DFT results

Within MACE-MPA-0 (machine-learned potential), CrIrGa in P3m1 is found to have a formation energy per atom of -0.21 eV per atom. tetragonal Ta-Au-Ni compound Ta2Au9Ni in P4/mmm was studied in vdW-DF-cx (remark: doubtful: it includes the strain energy of another functional's geometry), where its formation energy per atom equals 0.18 eV per atom. Within r2SCAN+D3(BJ), TiNAt in Pmmn is found to have a formation energy per atom of -1.39 eV per atom. orthorhombic Ta-Co-Ir-Ni compound TaCoIrNi in Pmmm was studied in DFT (r2SCAN), where its formation energy per atom equals -0.41 eV per atom. orthorhombic Au-Pd-In compound AuPd4In in Cmmm was studied in PET-OMat-S (machine-learned potential), where its formation energy per atom equals -0.31 eV per atom. Within DFT-PBEsol, tetragonal Cu3AsS4 is found to have a formation energy per atom of -0.24 eV per atom. In experiments on Cu3AsS4 (Pmn21), the formation enthalpy is -172.2 kJ/mol (powder, 298 K, EMF). monoclinic ordered Cd0.8Hg0.2O in C2/m was studied in AM05, where its formation energy per atom equals -0.98 eV per atom. monoclinic Cu3 Ge1 P6 Si2 in C2 was studied in DFT (LDA) (remark: doubtful: it includes the strain energy of another functional's geometry), where its formation energy per atom equals -0.14 eV per atom. Within PET-OMat-S (machine-learned potential), orthorhombic Pd-Ni-Cu-In compound PdNi2CuIn2 in Cmmm is found to have a formation energy per atom of -0.03 eV per atom. Within DFT (r2SCAN), orthorhombic Cu-Co-Pt-Al compound Cu2Co3PtAl2 in Pmmm is found to have a formation energy per atom of -0.27 eV per atom. CoSi2 in C2/m was studied in DFT (r2SCAN), where its formation energy per atom equals -0.25 eV per atom. In the lab, CoSi2 (Fm-3m) shows a formation enthalpy of -100 kJ/mol. tetragonal sodium ruthenium iron phosphide NaRuFeP2 in I-4m2 was studied in DFT-PBEsol, where its formation energy per atom equals -0.57 eV per atom. Within BEEF-vdW, rhombohedral K1 N3 O6 Zn1 in R3 is found to have a formation energy per atom of -0.67 eV per atom. tetragonal tantalum silicide Ta8Si in I4/mmm was studied in r2SCAN+SOC, where its formation energy per atom equals -0.10 eV per atom. Within WC, Hg5SnSe5Te in Pmm2 (remark: doubtful: it includes the strain energy of another functional's geometry) is found to have a formation energy per atom of -0.16 eV per atom. Within rVV10, trigonal S1 Se3 Ta1 W1 in P-3m1 is found to have a formation energy per atom of -0.67 eV per atom.